Computed values

ordered MoSe1.5Te0.5 [P2/m] / GLLB-SC / calculated bandgap energy: 1.19 eV; vs expt.: MoSe1.5Te0.5 (alloy, P63/mmc): optical gap = 1.42 eV (1 layer, photoluminescence peak)
Y2Ni2Ga [Immm], Fe on the Ni site (FeNi), 1 of 12 replaced / r2SCAN / cell parameter a: 4.190 Å / lattice parameter b: 5.310 Å / lattice parameter c: 8.304 Å / mean dopant-site bond length (CN = 10): 2.805 Å / ΔV/V (per-atom volumes): 0.641 %
MgGeF4 [P1] / LDA (remark: doubtful) / effective mass of electrons: 2.33 m_0
CrI3 [R-3], sheet, 2 layers / LDA / highest spin moment of any atom: 2.846 Bohr magnetons / magnetocrystalline anisotropy energy (positive for an easy axis): 0.159 meV atom⁻¹ / MAE per unit area of the film (positive for easy axis): 0.976 mJ/m² / orbital moment of the most magnetic element: 0.095 Bohr magnetons